{"compound": "triclinic elemental nitrogen", "space_group": "#2", "system": "at 2 GPa", "method": "QSGW", "computed energy gap [eV]": 13.39, "expt.": "N2 (Pa-3): optical gap 8.5 eV (film, 6 K, VUV absorption)"}
{"compound": "tetragonal Ga2InAu", "space_group": "#123", "method": "WC", "computed energy gap [eV]": 0.00}
{"compound": "stannite-type CoCu2GeSe4", "method": "DFT-r2SCAN", "remark": "doubtful: the gap is so narrow that the bands may be crossed or inverted", "computed energy gap [eV]": 0.10}
{"compound": "monoclinic Bi2PbIn2", "space_group": "#12", "method": "DFT-HSE06", "computed energy gap [eV]": 0.00}
{"compound": "orthorhombic Ir4ZrHf3Ca2", "space_group": "#21", "method": "AM05", "computed energy gap [eV]": 0.00}
{"compound": "orthorhombic indium(III) antimonide", "space_group": "#63", "system": "ε_biax = +2.4% in the (010) plane", "method": "DFT (LDA)", "computed energy gap [eV]": 0.00, "expt.": "unstrained InSb (cubic, F-43m): band gap 0.18 eV (300 K)"}
{"compound": "monoclinic Ga2AlZr6C3", "space_group": "#12", "method": "DFT-HSE06", "computed energy gap [eV]": 0.00}
{"compound": "trigonal PdLiKCl6", "space_group": "#149", "system": "ε_biax = -1.6% in the (11-20) plane", "method": "DFT-r2SCAN", "computed energy gap [eV]": 1.72}
{"compound": "trigonal Ga3In3Al2N8", "space_group": "#156", "method": "DFT-HSE06", "computed energy gap [eV]": 1.42}
{"compound": "orthorhombic Si2CSn", "space_group": "#42", "system": "ε_biax = +3% in the (010) plane", "method": "DFT-HSE06", "computed energy gap [eV]": 0.26}
{"compound": "orthorhombic HgSrBaAs2", "space_group": "#36", "system": "in the BaSrHgP2 lattice", "method": "r2SCAN0+SOC", "computed energy gap [eV]": 1.51}
{"compound": "Y2PtPd", "space_group": "Fm-3m", "method": "HSEsol", "computed energy gap [eV]": 0.00}
{"compound": "cubic Pt3HfB", "space_group": "#221", "method": "DFT-HSE06", "computed energy gap [eV]": 0.00}
{"compound": "AgNi2InSb", "space_group": "P3m1", "method": "DFT-r2SCAN", "computed energy gap [eV]": 0.00}
{"compound": "trigonal MoW3C2Si2", "space_group": "#156", "method": "HSE12s+SOC", "computed energy gap [eV]": 0.00}
{"compound": "Pb3SnSe4", "space_group": "P4/mmm", "method": "HISS", "computed energy gap [eV]": 0.29}